| Crystal | Space group | Functional | V/N [Å^3/atom] | experiment |
|---|---|---|---|---|
| La3Sc | No. 139 | r2SCAN | 33.5 | - |
| CaMgSn | No. 129 | r2SCAN | 27.5 | CaMgSn (Pnma): volume = 26.68 Å³/atom (diffraction) |
| Y2NbC2 | C2/c | r2SCAN | 17.5 | - |
| La3Ti2O4N3 | No. 71 | r2SCAN | 13.3 | - |
| CsRhMo2O8 | C2/m | r2SCAN | 18.4 | - |
| Ag2CuAuO4 | Immm | r²SCAN+rVV10 | 13.9 | - |
| BaYPdSe3 | No. 62 | r²SCAN+rVV10 | 26.7 | - |
| Ti3TaGa2C2 | No. 156 | r2SCAN | 13.7 | - |